infinite-layer PrNiO2: calculated and measured properties

Lattice constant a: calculated: PBEsol 3.845 Å | experiment: 3.94 Å (infinite-layer tetragonal, 300 K, powder XRD)
Lattice constant c: calculated: PBEsol 3.199 Å | experiment: 3.284 Å (infinite-layer tetragonal, 300 K, powder XRD)